DFT results

Compound & Symmetry & System & Method & Remark & Theoretical VBM–CBM gap [eV] & measured \\
\hline
In$_6$S$_7$ (hexaindium heptasulfide) & P2$_1$/m & (001) biaxial strain, ε$_∥$ = +1.5%, ε$_⊥$ = 0 & DFT-HSE06 & - & 1.0 & unstrained In6S7 (P21/m): band gap = 0.64 eV (single crystal, electrical conductivity and Hall coefficient against temperature) \\
TiCr$_2$AlC$_2$ (chromium titanium aluminium carbide) & P6$_3$/mmc & - & DFT-HSE06 & - & 0.0 & - \\
vanadium palladium silicide VPd$_4$Si$_5$ & P3m1 & - & DFT-HSE06 & - & 0.0 & - \\
CuAsN2 & I-42d & - & DFT-HSE06 & - & 1.6 & - \\
C7H8Cl2O4 & C2 & at 8 GPa & DFT (LDA) & - & 3.1 & - \\
orthorhombic WSnO$_4$ & - & under +4.5% shear between [001] and [100] & HSEsol & - & 2.2 & unstrained WSnO4 (α, Pnna): band gap = 1.7 eV (approximate) \\
strontium lead telluride SrPb$_5$Te$_6$ & C2/m & (001) plane strained biaxially by -1.5% & revPBE0 & - & 2.1 & - \\
lutetium scandium indium fluoride LuSc$_3$In$_2$F$_{14}$ & Imm2 & - & DFT-r2SCAN & - & 4.1 & - \\
ordered Hg$_{0.5}$Zn$_{0.5}$O & I4$_1$/amd & - & DFT-r2SCAN & - & 0.0 & - \\
titanium tantalum chromium boride Ti$_4$TaCrB$_4$ & P3m1 & - & DFT-HSE06 & - & 0.0 & - \\
Heusler MnCo$_2$Ge & - & - & DFT-HSE06 & - & 0.0 & band gap = 0 eV (L21 Heusler, metallic, no gap) \\
PtTi4Al5 & P4/m & +2.4% uniaxial strain along [001] & r2SCAN-L & - & 0.0 & - \\
Pb$_2$Mg$_2$SSe$_3$ & P3m1 & - & HSE12 & - & 2.0 & - \\
Ni & Fm-3m & +1.5% uniaxial strain along [111], other dimensions held & DFT-PBEsol & - & 0.0 & unstrained Ni (Fm-3m): band gap = 0 eV (a metal, no gap) \\
ZrPtSSe$_3$ & Cm & - & DFT (LDA) & doubtful: the gap is so narrow that the bands may be crossed or inverted & 0.1 & - \\
Ba$_3$In$_2$As$_2$P$_2$ & Cm & (001) plane strained biaxially by -1.5% & evGW@r2SCAN & - & 0.7 & - \\